## ScGe2SbSe5 in No. 156
r²SCAN results
remark: doubtful: it includes the strain energy of another functional's geometry
formation energy: -0.67 eV/atom

## V2CN in No. 164, uniaxial strain ∥ [0001]: -1%
CHGNet 0.3.0 (machine-learned potential) results
energy relative to the unstrained cell: 1.218 meV/atom
uniaxial stress, positive in tension: -4.206 GPa

## tetragonal Bi2Pd, +2.4% equibiaxial strain in (001)
LDA results
remark: without LO-TO splitting
highest zone-center phonon: 107 cm-1

## PbZrO3 in I4/m, on the lattice of PbTiO3
r²SCAN results
hole mass (harmonic mean over directions): 1.231 m_e

## SnZrO3 in P4mm
PBE results
volume: 14.8 Å³/atom

## La2InFeO6 in No. 148
PBEsol results
density: 6.975 g/cm³
mean distance to the nearest neighbour: 2.091 Å
lattice constant a: 5.752 Å
lattice constant c: 13.57 Å
mean distance from the In site to its 6 nearest neighbours: 2.148 Å

## In2Ga2AlN5 in C2221, -0.5% uniaxial strain along [010]
TASK results
calculated smallest direct gap: 1.526 eV

## ordered Mg0.5Zn0.5O in No. 160, +2% equibiaxial strain in (10-10)
PBE results
static dielectric constant: 8.2

## Li3BiS3 in R3c
LAK results
formation energy: -1.13 eV/atom

## MoSSe, 2D sheet
HSE06 results
remark: doubtful
ionization potential: 6.43 eV

## Li8TiO6 in R-3
PBE results
hole mass (harmonic mean over directions): 1.227 m_e

## SnSi3CGe3 in Cm, -1.2% uniaxial strain along [001]
PBE results
energy relative to the unstrained cell: 1.339 meV/atom
uniaxial stress, positive in tension: -1.691 GPa

## MgMn5S3Se3 in P3m1
PBE results
volume: 24.3 Å³/atom

## TaSiC2 in R3m, -2.4% uniaxial strain along [1-100]
rVV10 results
density of states within about 0.2 eV of the Fermi level: 0.398 states/eV per atom
mean Fermi velocity: 3.565 10⁵ m/s

## ScGe2SbS5, 2D sheet
PBEsol results
remark: doubtful
electron affinity: 5.54 eV

## CdSnCl6, sheet
PBE results
lowest optical phonon at the zone centre (negative if imaginary): 50.48 cm⁻¹

## SrPbTi2O6 in No. 107
MACE-MPA-0 (machine-learned potential) results
volume: 12.7 Å³/atom

## NiTiCl6 in No. 146, +3% equibiaxial strain in (0001)
rev-vdW-DF2 results
volume: 23.1 Å³/atom

## ordered Sc0.5In0.5N in No. 156, using the ScGaN2 cell parameters
HSE06 results
calculated band gap: 2.99 eV

## La2S2Te in No. 164, using the Nd2S2Te cell parameters
SevenNet-0 (machine-learned potential) results
remark: without LO-TO splitting
highest zone-center phonon: 229 cm-1

## beta-Y2Si2O7 in No. 12, uniaxial strain ∥ [001]: +0.5%
PBE results
volume: 13.4 Å³/atom
experimental value: unstrained Y2Si2O7 (C2/m): volume = 12.92 Å³/atom (280 K, diffraction)

## RuRhAg2 in No. 123
r²SCAN results
calculated band gap: 0.00 eV

## ordered GeS0.5Se0.5 in No. 25
LDA results
lowest optical phonon at the zone centre (negative if imaginary): -74.32 cm⁻¹

## LaLuO3 in No. 11
PW91 results
remark: doubtful
hole mass (harmonic mean over directions): 3.937 m_e

## SnReS3Se in No. 156, uniaxial strain ∥ [0001]: -1.2%
LDA results
density of states within about 0.2 eV of the Fermi level: 0.500 states/eV per atom

## RbLuF4 in R-3m
PBEsol results
electron effective mass: 0.49 m_e

## ZrWC2 in Pmm2, -2% uniaxial strain along [001]
MACE-MPA-0 (machine-learned potential) results
volume: 11.5 Å³/atom

## In2GaPAs2 in No. 119
LDA results
formation energy: -0.24 eV/atom

## Cr2HF in No. 115, P = 6 GPa
PBE results
remark: not the ground state
density of states within about 0.2 eV of the Fermi level: 1.075 states/eV per atom
spin polarisation near the Fermi level: 60.36 %
largest spin moment on one atom: 1.781 μB

## Hf2ZrSiSe8 in No. 8
PBE results
density: 5.567 g/cm³
mean distance to the nearest neighbour: 2.525 Å
lattice constant a: 22.52 Å
lattice constant b: 3.858 Å
lattice constant c: 7.609 Å
β of the conventional cell: 90.35 °

## CoAgCu4 in No. 166
r²SCAN results
calculated band gap: 0.00 eV

## Ag3Bi3AuSb in No. 25, using the Ag3In3AuSb cell parameters
PBEsol results
density of states within about 0.2 eV of the Fermi level: 0.338 states/eV per atom